How well do first-principles methods describe LuFeO3 (P63cm)?

### Lattice constant c
| source | value | notes |
|---|---|---|
| lab | 11.702 Å | - |
| lab | 11.634 Å | hexagonal |
| DFT-PBE | 11.39 Å | calculated |

### Lattice constant a
| source | value | notes |
|---|---|---|
| lab | 5.993 Å | hexagonal |
| lab | 5.965 Å | - |
| DFT-PBE | 6.048 Å | calculated |